Calculated properties

Compound & Symmetry & Case & Functional & Remark & Result & experiment \\
\hline
Li2PbF6 & R3 & - & DFT-HSE06 & doubtful & hole mass (harmonic mean over directions) 4.978 m_e & - \\
F6 Mn1 Ni1 & R3̄ & - & sX-LDA & - & hole mass (harmonic mean over directions) 5.484 m_e; largest spin moment on one atom 3.301 μB & - \\
Ge2 H4 O2 S1 Se1 & Pc & at 1 GPa & GAM & - & hole mass (harmonic mean over directions) 1.095 m_e & - \\
cubic double perovskite Sr₂ZnWO₆ & - & - & DFT-r2SCAN & doubtful & hole mass (harmonic mean over directions) 0.701 m_e & - \\
N1 O2 & P1̄ & at 4.5 GPa & AK13 & doubtful & hole mass (harmonic mean over directions) 1.863 m_e & - \\
Cs4 Hf1 O4 & C2/m & - & DFT-r2SCAN & doubtful & hole mass (harmonic mean over directions) 4.801 m_e & - \\
KBaAs & F-43m & - & LAK & doubtful & hole mass (harmonic mean over directions) 1.320 m_e & - \\
ordered Mg₀.₁₂₅Zn₀.₈₇₅Te & I4̄2m & - & vdW-DF & - & hole mass (harmonic mean over directions) 0.230 m_e & - \\
Bi2 Li2 Th1 & P3̄m1 & at 3 GPa & TM & doubtful: the gap is so narrow that the bands may be inverted & hole mass (harmonic mean over directions) 0.264 m_e & - \\
Li1 Rh1 Tl1 V1 & F4̄3m & same cell size and shape as LiTaRhTl & DFT-HSE06 & doubtful & hole mass (harmonic mean over directions) 0.486 m_e & - \\
F6 Li1 Pt1 Rb1 & P312 & - & TASK & doubtful & hole mass (harmonic mean over directions) 8.279 m_e & - \\
Cd3 Mg3 S4 Se2 & P3m1 & - & DFT-r2SCAN & - & hole mass (harmonic mean over directions) 0.526 m_e & - \\
C1 Se1 & Pnma & - & LMBJ & doubtful & hole mass (harmonic mean over directions) 7.045 m_e & - \\
Cs2LiCoC6N6 & Fm-3m & - & DFT-PBEsol & - & hole mass (harmonic mean over directions) 3.463 m_e & - \\
calcite-type NiCO₃ & - & uniaxially strained by -1% along [11̄00] & DFT-PBEsol & not the ground state; doubtful & hole mass (harmonic mean over directions) 1.894 m_e & - \\
GeTeF6 & R-3 & at 10 GPa & DFT-r2SCAN & - & hole mass (harmonic mean over directions) 0.512 m_e & - \\
S2 W1 & P6̄m2 & (0001) biaxial strain, ε∥ = +1.5%, ε⊥ = 0 & r2SCAN+D3(BJ) & - & hole mass (harmonic mean over directions) 0.659 m_e; energy relative to the unstrained cell 7.549 meV/atom; mean in-plane stress, positive in tension 4.351 GPa & S2 W1 (single-layer 2H, P63/mmc): hole mass = 0.45 m_e (monolayer, doped, 85 K, ARPES) \\
B1 Be2 Br2 K1 O3 & R32 & - & SCAN & - & hole mass (harmonic mean over directions) 1.562 m_e & - \\
C₆H₆IP & P2₁/m & at 1 GPa & rVV10 & - & hole mass (harmonic mean over directions) 1.823 m_e & - \\
I1 Rb1 & R3m & - & DFT-r2SCAN & doubtful & hole mass (harmonic mean over directions) 1.411 m_e & - \\
O2 Sn1 & Fd3̄m & +3% [110]/[001] shear strain & DFT-r2SCAN & doubtful & hole mass (harmonic mean over directions) 3.397 m_e & - \\
vacancy-ordered double perovskite Rb₂SeBr₆ & - & uniaxially strained by -2.4% along [111] & TASK & - & hole mass (harmonic mean over directions) 2.135 m_e & - \\
4H-GeC & P63mc & -4.5% uniaxial strain along [0001], other dimensions held & LMBJ & - & hole mass (harmonic mean over directions) 0.427 m_e & - \\
Ag2BiSbO4 & C2 & - & DFT-PBEsol & doubtful: two programs disagree under PBEsol & hole mass (harmonic mean over directions) 1.183 m_e & - \\
ordered W₀.₇₅Mo₀.₂₅Se₁.₅Te₀.₅ & Pmm2 & +6.75% [010]/[001] shear strain & r2SCAN+D3(BJ) & - & hole mass (harmonic mean over directions) 1.000 m_e; energy relative to the unstrained cell 4.432 meV/atom; shear stress 0.613 GPa & - \\
Ca5Se4Te & I4/m & - & TASK & - & hole mass (harmonic mean over directions) 0.488 m_e & - \\
Ag1 Al1 In1 Li1 S4 & I4̄ & +2.25% [001]/[100] shear strain & AM05 & doubtful & hole mass (harmonic mean over directions) 1.558 m_e & - \\
Ge1 Mn1 O2 & Cmc2₁ & (010) biaxial strain, ε∥ = +2%, ε⊥ = 0 & rev-vdW-DF2 & doubtful & hole mass (harmonic mean over directions) 1.806 m_e & - \\
Rb2SnPo2 & Ibam & - & DFT-PBEsol & - & hole mass (harmonic mean over directions) 1.104 m_e & - \\
n-decane (C₁₀H₂₂) & - & at 1 GPa & BEEF-vdW & doubtful & hole mass (harmonic mean over directions) 1.471 m_e & - \\
In1 O3 Si1 & P3̄1m & uniaxially strained by -2% along [11̄00] & DFT-r2SCAN & - & hole mass (harmonic mean over directions) 1.011 m_e; energy relative to the unstrained cell 3.606 meV/atom; uniaxial stress, positive in tension -4.073 GPa & - \\
Bi1 Cl6 In1 & R3̄ & - & DFT-r2SCAN & doubtful & hole mass (harmonic mean over directions) 1.594 m_e & - \\